First-principles data

NaLiTaNbO6 (space group R3) / SevenNet-0 (machine-learned potential) / average volume per atom: 11.8 A^3/atom
B2 RuTi (space group Pm-3m) / PET-MAD-S 1.6 (machine-learned potential) / average volume per atom: 14.5 A^3/atom [experiment: volume = 14.42 Å³/atom (diffraction)]
Cr$_{2}$Mo$_{5}$ (space group Fmmm) / DFT-PBEsol / average volume per atom: 14.3 A^3/atom
MoWB$_{4}$ (space group R-3m), ε$_{biax}$ = -1.5% in the (10-10) plane / DFT-PBEsol / average volume per atom: 8.8 A^3/atom
Al$_{3}$Cu (space group Cmmm) / DFT-PBEsol / average volume per atom: 14.6 A^3/atom
GaV$_{6}$Si (space group Pm-3), ε$_{biax}$ = -1.5% in the (001) plane / DFT-PBE / average volume per atom: 13.3 A^3/atom
Pt2Si (space group I4/mmm), +3.6% uniaxial strain along [100] / DFT (r2SCAN) / average volume per atom: 15.6 A^3/atom [experiment: unstrained Pt2Si (I4/mmm): volume = 15.49 Å³/atom (diffraction)]
PdTiZr$_{2}$Si$_{4}$ (space group Pm), ε$_{biax}$ = +2.4% in the (010) plane / DFT (r2SCAN) / average volume per atom: 17.3 A^3/atom
PbMgO$_{2}$ (space group P4/nmm), uniaxially strained by -1.6% along [001] / PET-OMAD-S (machine-learned potential) / average volume per atom: 17.5 A^3/atom
CSi$_{2}$O$_{6}$ (space group C2) / DFT-PBEsol / average volume per atom: 10.4 A^3/atom
SnCdSb$_{2}$ (space group R3m), uniaxially strained by +1.5% along [1-100] / DFT (LDA) / average volume per atom: 33.5 A^3/atom
LuLaO$_{3}$ (space group R-3c) / DFT (LDA) / average volume per atom: 14.1 A^3/atom